We ran r2SCAN+rVV10 on RbAgUSe3 [Cmcm] and found that its mean atomic volume is 28.4 A^3/atom. Experimentally, it has a volume of 28.27 Å³/atom (153 K, diffraction).